{"formula": "ordered Mg₀.₅Zn₀.₅O", "sg": "P2/m", "xc": "G0W0 with the Bethe-Salpeter equation (from r2SCAN)", "computed G0W0+BSE optical gap [eV]": 4.20, "energy of the lowest-lying direct excitonic state at the G₀W₀+BSE level [eV]": 4.20, "computed exciton binding energy Eb accounted for in the optical band gap [eV]": 0.28, "experimental value": "Mg0.5Zn0.5O (alloy, P63mc): band gap 4.5 eV (film)"}
{"formula": "CaIn₂Se₄", "sg": "R3̄m", "xc": "G0W0 with the Wannier-Mott model (from r2SCAN)", "remark": "with the binding by the Wannier-Mott model", "computed G0W0+BSE optical gap [eV]": 1.38, "energy of the lowest-lying direct excitonic state at the G₀W₀+BSE level [eV]": 1.38}